Pd4Se [P-42_1c] | PET-OMAD-S (machine-learned potential) | atomic volume: 15.4 Å3/atom
WP2 [Cmc2_1] | PBEsol | atomic volume: 14.5 Å3/atom; vs experiment: volume = 14.64 Å³/atom (diffraction)